First-principles data

Formula & Space group & experiment & Functional & Average volume per atom [Å³ per atom] \\
\hline
Sr16CrGe15O48 & Fm-3m, cubic & - & r²SCANh & 11 \\
HfTa3C4 & Cmmm, orthorhombic & - & r2SCAN & 11 \\
rhombohedral lanthanum oxide fluoride & R-3m, rhombohedral & volume 15.96 Å³/atom (diffraction) & r²SCAN+rVV10 & 16 \\
CrNb8Mo3O32 & P1, triclinic & - & r2SCAN & 14 \\